First-principles data

At the PET-MAD-S 1.6 (machine-learned potential) level, Rh6CoNiAl8 (space group I4/mmm) (+3% biaxial strain in the (001) plane) shows a mean atomic volume of 13 Å3/atom.
According to r²SCAN, In7P2AsSb4 (space group R3m) has a mean atomic volume of 31 Å3/atom.
According to GGA-PBEsol, Co3 Pd1 Te8 (space group No. 12) (uniaxial strain ∥ [010]: -1.6%) has a mean atomic volume of 22 Å3/atom.
According to GGA-PBEsol, B3 Cr1 (space group No. 166) has a mean atomic volume of 7 Å3/atom.
Experimentally, Cs2 F6 Tc1 (P-3m1) has a volume of 18.66 Å³/atom (200 K, diffraction). At the MACE-MPA-0 (machine-learned potential) level, Cs2 F6 Tc1 (space group No. 164) shows a mean atomic volume of 20 Å3/atom.
In experiments on ZnSe (F-43m), the volume is 22.55 Å³/atom (diffraction). According to N12, zinc(II) selenide (ZnSe) (space group No. 160) has a mean atomic volume of 23 Å3/atom.
According to PET-MAD-S 1.6 (machine-learned potential), B1 N4 Sb1 Si1 (space group No. 146) has a mean atomic volume of 15 Å3/atom.
At the SevenNet-0 (machine-learned potential) level, Al1 N4 Nb1 Ti2 (space group No. 160) shows a mean atomic volume of 10 Å3/atom.
According to MACE-MPA-0 (machine-learned potential), Nb1 Si4 Ti1 (space group No. 22) (uniaxial strain ∥ [010]: -3.6%) has a mean atomic volume of 14 Å3/atom.
At the r²SCAN level, LuGaAl2O6 (space group P4/mmm) shows a mean atomic volume of 10 Å3/atom.
According to r²SCAN, Al3 Mn2 Pt1 (space group No. 47) (++−− spin pattern) (remark: doubtful: it relaxed to a cell whose proportions differ from the given one's by over 8%) has a mean atomic volume of 14 Å3/atom.
According to HSE06+D3, Bi1 Cl1 Te1 (space group No. 156) has a mean atomic volume of 34 Å3/atom.
At the GGA-PBEsol level, KHg2Cl5 (space group Immm) shows a mean atomic volume of 25 Å3/atom.
As measured, unstrained CuMnO2 (C2/m) has a volume of 11.38 Å³/atom (diffraction). According to GGA-PBEsol, CuMnO2 (space group P-1) (+1% uniaxial strain along [100]) has a mean atomic volume of 11 Å3/atom.
At the mBEEF level, tI16-B2CO shows a mean atomic volume of 6 Å3/atom.
Measurements on CaH2O2 (P-3m1) find a volume of 11.04 Å³/atom (diffraction). According to rVV10, CaH2O2 (space group P-3m1) has a mean atomic volume of 11 Å3/atom.
According to PET-OMat-S (machine-learned potential), Al3 B3 N3 P2 Sb1 (space group No. 157) (+1.5% biaxial strain parallel to (0001)) has a mean atomic volume of 13 Å3/atom.
According to GGA-PBEsol, Al2 Ca1 P2 (space group No. 166) has a mean atomic volume of 21 Å3/atom.
At the EAM (force field) level, Al2 Co3 Cu1 (space group No. 156) (at 3 GPa) (remark: doubtful: it relaxed to a cell whose proportions differ from the given one's by over 8%) shows a mean atomic volume of 12 Å3/atom.
According to r²SCAN, Be2 Na1 P3 Zn2 (space group No. 160) (R3m ordered phase, 50% dissimilar pairs) has a mean atomic volume of 17 Å3/atom.
According to GGA-PBEsol, Li2 Mg1 Se4 Sn1 (space group No. 82) has a mean atomic volume of 26 Å3/atom.
According to GGA-PBEsol, Ag1 As1 Ba1 Sr1 (space group No. 216) has a mean atomic volume of 29 Å3/atom.
At the r²SCAN level, Rb2NaSbO4 (space group I-4) shows a mean atomic volume of 20 Å3/atom.
At the LDA level, tantalum monophosphide (TaP) (space group No. 63) (+2% biaxial strain parallel to (001)) shows a mean atomic volume of 15 Å3/atom.
At the MACE-MPA-0+D3(BJ) (machine-learned potential) level, Ag2HgSiOTe3 (space group Cm) shows a mean atomic volume of 26 Å3/atom.
According to GGA-PBEsol, Na3Ag3Zn2NiO6 (space group P31m) has a mean atomic volume of 13 Å3/atom.
In the lab, HfTe5 (Cmcm) shows a volume of 32.95 Å³/atom (diffraction). According to rVV10, hafnium pentatelluride (HfTe5) (space group No. 63) has a mean atomic volume of 35 Å3/atom.
As measured, SrO (Fm-3m) at ambient pressure has a volume of 14.99 Å³/atom (diffraction). At the MACE-MPA-0+D3(BJ) (machine-learned potential) level, B2 strontia (at 15 GPa) shows a mean atomic volume of 13 Å3/atom.
At the GGA-PBEsol level, Cr1 Ru5 (space group No. 189) shows a mean atomic volume of 13 Å3/atom.
At the optPBE-vdW level, Ge1 Ni1 Ti1 (space group No. 189) (-0.8% biaxial strain parallel to (10-10)) shows a mean atomic volume of 14 Å3/atom.
At the SevenNet-l3i5 (machine-learned potential) level, Co5 Mo1 Pt6 (space group No. 71) (at 2 GPa) shows a mean atomic volume of 14 Å3/atom.
According to r²SCAN, Hg1 S1 Se1 Zn1 (space group No. 186) has a mean atomic volume of 24 Å3/atom.